{"formula": "monoclinic GaIn5TeSe5", "sg": "Cm", "xc": "DFT-LDA", "remark": "doubtful: it includes the strain energy of another functional's geometry", "heat of formation [eV atom⁻¹]": -0.45}
{"formula": "Fe2ZrSi2", "sg": "I4/mmm", "case": "(100) surface, 5.7 Å film", "xc": "MACE-MPA-0 (machine-learned potential)", "surface energy per unit area [J/m²]": 2.35}
{"formula": "Co2AlGa3", "sg": "Pn-3m", "xc": "SCAN", "D(E) averaged from about 0.4 eV below to about 0.4 eV above E_F [states/eV per atom]": 0.597}
{"formula": "rhombohedral Rh8La3Sr", "sg": "R3m", "case": "neutral missing Rh atom (site 1 of 4), 36-atom cell, from the pure elements", "xc": "BEEF-vdW", "remark": "doubtful: it includes the strain energy of another functional's geometry", "energy of formation [eV]": 1.70}
{"formula": "monoclinic PdAg2O2", "sg": "C2/m", "case": "(110) slab, 5.6 Å film", "xc": "DFT (PBEsol)", "remark": "doubtful: the cells may differ in a second way, such as a distortion that only some of them made, so their differences needn't come from the stated change", "surface energy per unit area [J/m²]": 1.26}
{"formula": "trigonal ReMoS2Te2", "sg": "P3m1", "case": "Re-site Nb (site 1 of 2), 1 in 6", "xc": "v2-sregTM", "D(E) averaged from about 0.4 eV below to about 0.4 eV above E_F [states/eV per atom]": 0.405}
{"formula": "monoclinic WNb3Se8", "sg": "Cm", "xc": "HSE06+D3(BJ)", "D(E) averaged from about 0.4 eV below to about 0.4 eV above E_F [states/eV per atom]": 0.414}
{"formula": "monoclinic Ga2Se2S3", "sg": "Cm", "xc": "DFT (PBEsol)", "remark": "doubtful", "conduction-band effective mass [m₀]": 0.25}
{"formula": "orthorhombic ordered Hf0.5Zr0.5Si", "sg": "Pmc21", "xc": "LAK", "remark": "doubtful: it includes the strain energy of another functional's geometry", "alloy formation enthalpy from the Pnma parent compounds HfSi and ZrSi [meV per atom]": 2.008}
{"formula": "Al3IrLa", "case": "film, in (100) orientation,, about 9 Å thick, with Ga for the outermost Al", "xc": "rev-vdW-DF2", "remark": "doubtful", "D(E) averaged from about 0.2 eV below to about 0.2 eV above E_F [states/eV per atom]": 0.594}
{"formula": "cubic Fe4TaSc", "sg": "F-43m", "case": "neutral Ta-on-Sc antisite defect, 24-atom cell, from the pure elements", "xc": "DFT (PBEsol)", "energy of formation [eV]": 0.09}
{"formula": "Mg2SnSiAs4", "sg": "I-4", "case": "(100) surface, 15.0 Å film", "xc": "hybrid DFT (HSE06)", "ionization potential [eV]": 5.13}
{"formula": "monoclinic Cu2LiNa3As2", "sg": "Pm", "xc": "DFT (PBEsol)", "crystallographic density D_x [g/cm³]": 3.760, "mean nearest-neighbour distance [Å]": 2.626, "unit cell dimension a [Å]": 5.472, "b-axis length [Å]": 5.150, "unit-cell parameter c [Å]": 5.642, "β (conventional cell) [degrees]": 101.5}
{"formula": "Li2CN2", "sg": "I4/mmm", "case": "(100) surface, 7.3 Å film", "xc": "DFT-LDA", "ionization potential [eV]": 5.19}
{"formula": "Au3In3Sn2", "case": "(110) film, about 10 Å thick ({110} on the underlying tetragonal axes), with Sb for the outermost In", "xc": "hybrid DFT (HSE06)", "D(E) averaged from about 0.2 eV below to about 0.2 eV above E_F [states/eV per atom]": 0.320}
{"formula": "tetragonal Sc2Ti2CBi2", "sg": "I4/mmm", "case": "(001) slab, 7.4 Å film", "xc": "DFT (PBEsol)", "work function Φ [eV]": 3.13}
{"formula": "tetragonal ordered InP0.2As0.8", "sg": "I4/mmm", "case": "(100) slab, 4.0 Å film", "xc": "r2SCAN+SOC", "remark": "doubtful: it includes the strain energy of another functional's geometry", "surface energy per unit area [J/m²]": 0.47}
{"formula": "Ag2AlBSe4", "sg": "I-4", "case": "(100) surface, 5.8 Å film", "xc": "hybrid DFT (HSE06)", "EA [eV]": 4.18}
{"formula": "rhombohedral SrBaNCl", "sg": "R3m", "case": "(11-20) slab, 11.8 Å film", "xc": "DFT (r2SCAN)", "surface energy per unit area [J/m²]": 0.61}
{"formula": "Fe2AgS3", "sg": "Cmce", "case": "Bi substituting for S (4-fold site), 1 in 12", "xc": "DFT (r2SCAN)", "remark": "doubtful: the cells may be in different spin or electronic states, so their differences needn't come from the stated change", "substitution energy [eV]": -2.84}
{"formula": "tetragonal Pt2Ir2La2P3", "sg": "I-4m2", "xc": "PET-MAD-S 1.6 (machine-learned potential)", "cell volume per atom [Å³/atom]": 18.4}
{"formula": "trigonal Rh3Mn2Ge", "sg": "P-3m1", "case": "(11-20) slab, 4.2 Å film", "xc": "hybrid DFT (HSE06)", "total magnetic moment per atom [μB per atom]": 1.70}
{"formula": "orthorhombic AgPtY", "sg": "Cmcm", "case": "(010) slab, 4.8 Å film", "xc": "DFT (PBEsol)", "D(E) averaged from about 0.2 eV below to about 0.2 eV above E_F [states/eV per atom]": 0.479}
{"formula": "trigonal NiRu", "sg": "P3m1", "case": "Ni-site Cu (site 3 of 4), 25% Cu", "xc": "optB86b-vdW", "D(E) averaged from about 0.4 eV below to about 0.4 eV above E_F [states/eV per atom]": 1.215}
{"formula": "tetragonal Ni3IrY2As4", "sg": "P-4m2", "case": "neutral As-on-Ni antisite defect (4-fold site), 30-atom cell, from the pure elements", "xc": "DFT (r2SCAN)", "energy of formation [eV]": 1.28}
{"formula": "rhombohedral CoCuS2", "sg": "R-3m", "xc": "PBEsol+DMFT", "largest lasting magnetic moment of any d shell in the paramagnetic regime [μB]": 0.053, "largest instantaneous d-shell magnetic moment [μB]": 1.263}
{"formula": "orthorhombic HgAl11Nb12Hf6", "sg": "Amm2", "xc": "HSEsol", "D(E) averaged from about 0.4 eV below to about 0.4 eV above E_F [states/eV per atom]": 0.529}
{"formula": "trigonal Ir2CaBa3O9", "sg": "P-3m1", "lab value": "a = 5.83, c = 7.166 Å (polycrystal, powder X-ray diffraction)", "xc": "DFT (r2SCAN)", "unit cell dimension a [Å]": 5.826, "unit-cell parameter c [Å]": 7.164}
{"formula": "orthorhombic Mo3Nb2Si10", "sg": "Fmmm", "case": "(001) slab, 11.4 Å film", "xc": "optB88-vdW", "calculated bandgap energy [eV]": 0.00}
{"formula": "TiPtSe3Te", "sg": "P3m1", "xc": "r2SCAN+rVV10", "D(E) averaged from about 0.4 eV below to about 0.4 eV above E_F [states/eV per atom]": 0.416}
{"formula": "KCr5S8", "sg": "C2/m", "case": "neutral S vacancy (site 1 of 4), 28-atom cell", "xc": "DFT (r2SCAN)", "remark": "not the ground state", "mean outward relaxation of the nearest neighbours around the defect [Å]": 0.068, "max. displacement of host atoms [Å]": 0.236}
{"formula": "orthorhombic SnIn2O5", "sg": "Cmcm", "case": "(001) slab, 5.2 Å film", "xc": "DFT (PBEsol)", "surface energy per unit area [J/m²]": 1.30}